CdI2-type silicon disulfide (shear strain of +2.4% between the [11$\bar{2}$0] and [0001] directions) was studied in DFT (LDA), where its calculated E$_{g}$^dir equals 1.820 eV. Within WC, rhombohedral vanadium aluminum carbide (space group R$\bar{3}$m) is found to have a ΔE$_{f}$ of -0.5 eV per atom. When V2AlC (P63/mmc) is measured, the formation enthalpy is -188.3 kJ/mol (298 K, from measured equilibrium temperature). Within DFT-PBEsol, orthorhombic TiRu$_{2}$RhAl$_{2}$ (space group Cmmm) (remark: without LO-TO splitting) is found to have a top zone-centre optical mode of 349 cm^-1. monoclinic Rh$_{10}$SnPb (space group C2/m) was studied in r2SCAN+SOC, where its near-Fermi-level density of states (DOS, window half-width ≈ 0.4 eV) equals 1.182 states/eV per atom. Within DFT-PBEsol, rhombohedral BaSb$_{2}$B$_{2}$O$_{7}$ (space group R32) is found to have a softest optical mode frequency at q = 0 (negative if unstable) of 63.16 cm^-1, an average ε$_{∞}$ of 4.349, a directionally averaged long-wavelength refractive index of 2.085 and a linear birefringence (e-ray index minus o-ray index) of -0.294. Pt2IrZn (space group Cmmm) (on the lattice of Pt2NiZn) was studied in DFT-HSE06, where its near-Fermi-level density of states (DOS, window half-width ≈ 0.2 eV) equals 0.432 states/eV per atom and its average Fermi velocity equals 7.098 10⁵ m/s. Within MACE-MPA-0 (machine-learned potential), tetragonal Cu$_{3}$BS$_{4}$ (space group I$\bar{4}$2m) is found to have an elastic modulus C$_{44}$ of 41.18 GPa, a Poisson's ratio ν$_{H}$ in the Hill approximation of 0.343, a longitudinal wave speed c$_{L}$ in a polycrystal of 5.625 km s⁻¹, a polycrystalline transverse sound velocity of 2.751 km s⁻¹ and a θ$_{D}$ from the mean sound velocity of 364.7 K. lonsdaleite silicon (under biaxial strain of +0.75% in the (0001) plane) was studied in rMS-RPBEl, where its V/N equals 21 Å3/atom. As measured, unstrained Si (Fd-3m) has a volume of 20.02 Å³/atom (298 K, diffraction). tetragonal OsGa$_{3}$ (space group P4$_{2}$/mnm) (under biaxial strain of +1.2% in the (001) plane) was studied in DFT-HSE06, where its calculated E$_{g}$^dir equals 1.441 eV. Within DFT-HSE06, Mg2GeO4 (space group Imma) (remark: without LO-TO splitting) is found to have a top zone-centre optical mode of 813 cm^-1. In the lab, Mg2GeO4 (Fd-3m) shows a highest zone-centre phonon of 777 cm⁻¹ (powder, Raman). YSn2N3 (space group I4/mmm) was studied in PET-MAD-S 1.6 (machine-learned potential), where its softest optical mode frequency at q = 0 (negative if unstable) equals -180.7 cm^-1. Within SCAN+rVV10, tetragonal potassium metaborate (space group I$\bar{4}$2d) is found to have a ΔE$_{f}$ of -2.4 eV per atom. Experiment gives KBO2 (R-3c) a formation enthalpy of -981.6 kJ/mol, or -2.543 eV/atom (298.15 K). NiAs-type aluminum arsenide (space group P6$_{3}$/mmc) (uniaxial [0001] strain of +2%) was studied in PET-OMat-S (machine-learned potential) (remark: without LO-TO splitting), where its top zone-centre optical mode equals 299 cm^-1. In the lab, unstrained AlAs (zinc blende, F-43m) shows a highest zone-centre phonon of 363 cm⁻¹ (Raman). Within r2SCAN+SOC, PbMgSnHgTe4 (space group P2/m) is found to have a calculated bandgap energy of 0.0 eV. hexagonal MgScCu$_{2}$ (space group P6$_{3}$/mmc) was studied in DFT-HSE06, where its near-Fermi-level density of states (DOS, window half-width ≈ 0.2 eV) equals 0.515 states/eV per atom. orthorhombic ordered Mg$_{0.25}$Zn$_{0.75}$Se (space group Pmm2) was studied in DFT-r2SCAN, where its ΔE$_{f}$ equals -1.0 eV per atom. Within PBEsol+DMFT, monoclinic NbV$_{5}$ (space group C2/m) is found to have a maximum PM-phase persistent d-shell moment of 0.380 Bohr magnetons, a highest instantaneous on-site magnetic moment of the d electrons of 1.936 Bohr magnetons and a mass enhancement factor of 1.349. Within GLLB-SC, monoclinic Sr$_{3}$Al$_{2}$As$_{3}$P (space group C2) is found to have a calculated E$_{g}$^dir of 2.600 eV. monoclinic yttrium niobate (space group P2/c) (uniaxial [100] strain of +2.4%) was studied in DFT-HSE06, where its unit cell dimension a equals 5.218 Å, its cell parameter along the b axis equals 5.394 Å, its c-axis lattice parameter equals 5.265 Å, its density equals 5.545 g cm⁻³, its mean nearest-neighbour distance equals 1.967 Å and its shortest O–neighbor distance in the first coordination shell equals 1.850 Å. Experimentally, unstrained YNbO4 (C2/c) has a density of 5.52 g/cm³. Mo2PtNi (space group Pmm2) was studied in DFT-PBEsol (remark: without LO-TO splitting), where its top zone-centre optical mode equals 243 cm^-1. Within PET-OMat-S (machine-learned potential), tetragonal Mg$_{2}$PbSiBi$_{4}$ (space group I$\bar{4}$) is found to have an elastic modulus C$_{44}$ of 13.71 GPa, a Poisson's ratio ν$_{H}$ in the Hill approximation of 0.354, a longitudinal wave speed c$_{L}$ in a polycrystal of 2.648 km s⁻¹, a polycrystalline transverse sound velocity of 1.259 km s⁻¹ and a θ$_{D}$ from the mean sound velocity of 126.0 K. SrCu4P2 (space group R-3m) was studied in PET-MAD-S 1.6 (machine-learned potential) (remark: without LO-TO splitting), where its top zone-centre optical mode equals 271 cm^-1. monoclinic Ga$_{4}$Sn (space group C2/m) was studied in DFT-r2SCAN, where its ΔE$_{f}$ equals 0.1 eV per atom. β-MoNi$_{4}$ was studied in DFT-PBEsol, where its V/N equals 11 Å3/atom. Measurements on MoNi4 (I4/m) find a volume of 11.66 Å³/atom (diffraction).